Calculated properties

Q: What does r2SCAN+rVV10 give for orthorhombic C16H8Se3 (P212121) (at the lattice parameters of C16H8S3)?
A: The average electron effective mass is 2.54 m0.

Q: What does r²SCAN give for monoclinic BeCdHgTe3 (Cm)?
A: The average electron effective mass is 0.10 m0.

Task: estimate the PBEsol result for chalcopyrite CdSiP2 (under biaxial strain of -1.5% in the (001) plane).
Answer: average electron effective mass 0.33 m0

Task: estimate the HSE06 result for triclinic SrAgAuSiTe3Se (P1).
Answer: average electron effective mass 0.43 m0

Task: estimate the N12 result for tetragonal LiBa2CuO4 (P4/mmm) (remark: doubtful: the gap is so narrow that the bands may be inverted).
Answer: average electron effective mass 1.37 m0

Q: What does SCAN give for half-Heusler TiNiGe (F-43m) (+2.4% uniaxial strain along [111])?
A: The average electron effective mass is 0.87 m0.

Task: estimate the rev-vdW-DF2 result for trigonal TiP2O6F2 (P-3m1) (remark: doubtful).
Answer: average electron effective mass 1.39 m0

Q: What does AK13 give for HgCd3Zn4Te8 (R3m)?
A: The average electron effective mass is 0.15 m0.

Task: estimate the HSE06 result for BN (P-6m2) (+3% uniaxial strain along [1-100], other dimensions held) (remark: doubtful).
Answer: average electron effective mass 0.71 m0

Q: What does r2SCAN+rVV10 give for monoclinic CF2OS (P21/c)?
A: The average electron effective mass is 3.13 m0.

Task: estimate the LDA result for rhombohedral C6H18B3Cl6N3Pb3 (R3c).
Answer: average electron effective mass 0.86 m0

Q: What does LDA give for SrPbCl6 (R-3m) (on the lattice of SrPtCl6)?
A: The average electron effective mass is 0.18 m0.

Q: What does PBEsol give for Ta3N5 (Cmcm) (-3% uniaxial strain along [100])?
A: The average electron effective mass is 0.39 m0.

Task: estimate the PBEsol result for CsMnBiCl6 (P312) (remark: doubtful).
Answer: average electron effective mass 6.57 m0

Task: estimate the mBEEF result for α-CF4.
Answer: average electron effective mass 0.68 m0

Q: What does r²SCAN give for lonsdaleite Si ([0001]–[1-100] shear strain: +0.75%) (remark: doubtful)?
A: The average electron effective mass is 0.27 m0.
When unstrained Si (Fd-3m) is measured, the electron mass is 0.26 mₑ (a conductivity mass).

Task: estimate the r²SCAN result for monoclinic Mg4CdSnS6 (P2/m).
Answer: average electron effective mass 0.33 m0

Task: estimate the GLLB-SC result for an atomically thin sheet of InSe (uniaxially strained by +0.8% along a shortest lattice vector).
Answer: average electron effective mass 0.20 m0

Task: estimate the PBEsol result for tetragonal Nb4Ir4Ga2BiSb (I-4) (remark: doubtful).
Answer: average electron effective mass 0.24 m0

Task: estimate the r²SCAN result for orthorhombic Ca4GaTaO8 (Cmmm).
Answer: average electron effective mass 1.30 m0

Q: What does vdW-DF2 give for KAg2PCl6 (R3) (+3% biaxial strain in the (0001) plane, other dimensions held)?
A: The average electron effective mass is 0.81 m0.

Task: estimate the rev-vdW-DF2 result for monoclinic ordered MoSe0.25Te1.75 (Pm) (remark: doubtful).
Answer: average electron effective mass 0.53 m0

Q: What does PBEsol give for monoclinic Sr2Pb2Mg2P2BiSb (Cm) (at the lattice parameters of Sr2Ca2Mg2P2BiSb) (remark: doubtful)?
A: The average electron effective mass is 0.40 m0.

Q: What does r²SCAN give for CsK2AsO4 (I-42m)?
A: The average electron effective mass is 0.44 m0.

Q: What does TASK give for trigonal Ge4Sn2STe5 (P3m1)?
A: The average electron effective mass is 0.12 m0.

Task: estimate the r²SCAN result for rhombohedral Li3CrO3H3 (R3) (remark: doubtful).
Answer: average electron effective mass 4.65 m0

Task: estimate the r²SCAN result for NaPuCO5 (P63/mmc) (+3.6% biaxial strain in the (11-20) plane, other dimensions held) (remark: doubtful).
Answer: average electron effective mass 5.53 m0

Task: estimate the r²SCAN result for orthorhombic Cu2TiSe2Te (Imm2) (under biaxial strain of -1.5% in the (001) plane).
Answer: average electron effective mass 1.29 m0

Task: estimate the LDA result for trigonal ordered Mg0.5Zn0.5S (P3m1).
Answer: average electron effective mass 0.19 m0

Task: estimate the r²SCAN result for rhombohedral ordered Cs0.5K0.5InF3 (R3) (under biaxial strain of +2.4% in the (10-10) plane) (remark: doubtful).
Answer: average electron effective mass 0.81 m0

Q: What does r²SCAN give for orthorhombic Zn2CdTe3 (Cmc21)?
A: The average electron effective mass is 0.11 m0.

Q: What does r2SCAN+rVV10 give for monoclinic C7H8As2O2 (Cc)?
A: The average electron effective mass is 0.76 m0.